Computed values

| Compound | Symmetry | System | Functional | Result | lab value |
|---|---|---|---|---|---|
| rhombohedral Cs$_{2}$NaAs$_{3}$O$_{9}$ | R3 | (21-31) facet | r2SCAN | γ$_{surf}$ 0.25 J/m^2 | - |
| ZrTl3 | I4/mmm | - | HSE06, intrinsic part, bands filled at 300 K | spin-Hall conductivity (SHC) at the HSE06 level -295 ħ/e S/cm; HSE06 spin Hall conductivity with spin polarization parallel to the spin current 80 ħ/e S/cm | - |
| cubic Sr$_{4}$Al$_{7}$Si$_{16}$ | P-43n | - | r2SCAN | V/N 21.8 A^3/atom | - |
| hexagonal NiHf$_{3}$Se$_{6}$ | P6$_{3}$cm | - | HSE06 | calculated E$_{gap}$ 0.69 eV | - |
| rock-salt ZrN | Fm-3m | - | r2SCAN | r2SCAN electron-phonon resistivity at room temperature in the lowest-resistivity direction 14.45 μΩ cm; resistivity anisotropy ρ$_{max}$/ρ$_{min}$ (r2SCAN) 1.00; phonon-limited resistivity at 77 K from the Ziman formula (r2SCAN) 1.39 μΩ cm; r2SCAN phonon-limited TCR at room temperature 0.421 % per K; electron transport lifetime τ$_{tr}$ at room temperature (Drude model, r2SCAN) 4.3 fs; plasma energy ħω_p (r2SCAN) 8.90 eV | ZrN (Fm-3m): plasma energy 8.08 eV (film, Drude-Lorentz fit to a published dielectric function) |
| La2ScAlO6 | P21/c | (11-2) surface | r2SCAN | ionization potential (IP) 6.11 eV | - |
| tetragonal NpWO$_{6}$ | I4/m | - | r2SCAN+U | enthalpy of formation -2.57 eV per atom | - |
| orthorhombic Ba$_{2}$SrTe$_{3}$ | Immm | - | r2SCAN | shear elastic modulus 19 GPa; tensile modulus 48 GPa | - |
| hexagonal Ta$_{5}$Ir$_{3}$O | P6$_{3}$/mcm | - | r2SCAN | magnetic moment per atom 0.00 μB per atom | - |
| triclinic RuMo$_{2}$Te$_{4}$ | P-1 | - | HSE06 | calculated minimum direct energy gap 0.44 eV | - |
| MgHg3 | Pm-3m | - | G0W0 from r2SCAN | τ$_{e}$ at 2 eV (G₀W₀) 11.7 fs; λ$_{IMFP}$ of electrons at an energy of 2 eV (G0W0) 18.0 nm; λ$_{IMFP}$ of electrons at an energy of 5 eV (G0W0) 3.4 nm; G0W0 hole lifetime at 2 eV 9.5 fs; G0W0 hole inelastic mean free path at 2 eV 11.1 nm | - |
| rhombohedral Sc$_{2}$ZrNbN$_{4}$ | R-3m | - | r2SCAN | magnetic moment per atom 0.00 μB per atom | - |